Calculated properties

At the DFT-PBEsol level, Mg2 N4 Si1 Sn1 (space group I-4) (remark: without LO-TO splitting) shows a highest Γ-point phonon frequency of 767 1/cm.

According to DFT-r2SCAN, Hf1 N3 Ti2 (space group C2/m) (ε_biax = -0.5% in the (010) plane) has a DOS near EF (about ±0.4 eV) of 0.382 states/eV per atom, an energy relative to the unstrained structure of 1.127 meV/atom and an average in-plane stress (tensile positive) of -3.277 GPa.

At the DFT-r2SCAN level, Co2 In3 Mn1 (space group P4/mmm) (remark: doubtful) shows a heat of formation of 0.13 eV/atom.

At the evGW0@r2SCAN level, Ag1 Au1 Se4 Si1 Zn1 (space group I-4) shows a calculated min. direct gap of 0.978 eV.

According to DFT-PBEsol, Co2 Ni1 (space group Fd-3m) has a bulk elastic modulus of 207 GPa.

According to HSE06+BSE, antifluorite Mg2Ge (space group Fm-3m) has a median photon energy hν for optical transitions of 2.820 eV.

At the DFT-PBEsol level, As2 Te3 (space group R-3c) shows a heat of formation of 0.11 eV/atom. Experimentally, As2 Te3 (C2/m) has a formation enthalpy of -38 kJ/mol, or -0.0788 eV/atom.

According to r2SCANh, Cd1 Mg1 Se6 Zn4 (space group P3m1) (-1.5% [1-100] uniaxial strain) has a calculated min. direct gap of 2.008 eV.

According to DFT-HSE06, Cd2 Pb1 Se4 Zn1 (space group Cm) (ε_biax = -0.8% in the (010) plane) has a maximum first-shell bond length around selenium of 2.850 Å and a lattice strain perpendicular to the (010) planes of 0.840 %.

At the SevenNet-0+D3(BJ) (machine-learned potential) level, SrLa2Se2F4 (space group I4/mmm) (remark: without LO-TO splitting) shows a highest Γ-point phonon frequency of 333 1/cm.

According to PET-OMat-S+D3(BJ) (machine-learned potential), Ge1 Mn1 Rh1 Zr1 (space group F-43m) (remark: without LO-TO splitting) has a highest Γ-point phonon frequency of 236 1/cm.

At the DFT-r2SCAN level, chalcopyrite CuGaS2 (-3% [110] uniaxial strain) shows a V/N of 18.3 A^3/atom. Experiment gives unstrained CuGaS2 (I-42d) a volume of 18.72 Å³/atom (diffraction).

According to r2SCAN+D3(BJ), C18H4F4N4Se4 (space group P-1) (remark: doubtful) has a hole effective mass (harmonic mean over directions) of 2.260 mₑ.

At the r2SCAN+D3(BJ) level, C3H5N9 (space group P-1) (external pressure of 3 GPa) shows a length of lattice vector a of 4.782 Å, a b lattice parameter of 5.706 Å, a cell length c of 11.17 Å, a density of 1.948 g/cm³, a mean nearest-neighbor separation of 1.189 Å and a shortest H–neighbor distance in the first coordination shell of 1.016 Å.

According to v2-sregTM, zircon GdVO4 has a net magnetic moment μ of 1.17 μB/atom.

According to LDA+U, InFeB2O6 (space group R-3) (spins up-up-down) has a net magnetic moment μ of 0.17 μB/atom.

According to DFT-r2SCAN, Ge1 Ir1 Mn1 Mo1 (space group F-43m) (remark: doubtful) has a V/N of 14.0 A^3/atom.

According to DFT-r2SCAN, As1 At3 P2 Sr6 (space group C2/m) (-1% [100] uniaxial strain) (remark: doubtful) has a hole effective mass (harmonic mean over directions) of 0.829 mₑ.

At the r2SCANh level, Cu2 Hg1 S2 Se1 Si1 Te1 (space group P1) (ε_biax = -4.5% in the (001) plane) shows a calculated energy band gap of 1.34 eV.

According to DFT-r2SCAN, Cu11 Ir1 (space group P-62m) ((11-20) biaxial strain, ε∥ = +3%, ε⊥ = 0) has a DOS near EF (about ±0.4 eV) of 0.417 states/eV per atom and an average in-plane stress (tensile positive) of 9.607 GPa.

At the DFT-PBEsol level, Ag (space group Fm-3m) shows a V/N of 16.6 A^3/atom. In experiments on Ag (Fm-3m), the volume is 17.05 Å³/atom (293 K, diffraction).

At the r2SCAN+D3(BJ) level, C5H4Br2OS2 (space group C2/c) shows a calculated min. direct gap of 2.734 eV.

At the PBEsol+D3 level, an ultrathin sheet of S4 Se2 Sn3 (+0.75% in-plane biaxial strain) shows a calculated energy band gap of 1.06 eV.

According to SCC-DFTB+LJ (tight binding), C34H16 (space group P21/c) (ε_biax = -2.25% in the (001) plane) has a CBM effective mass of 6.25 mₑ.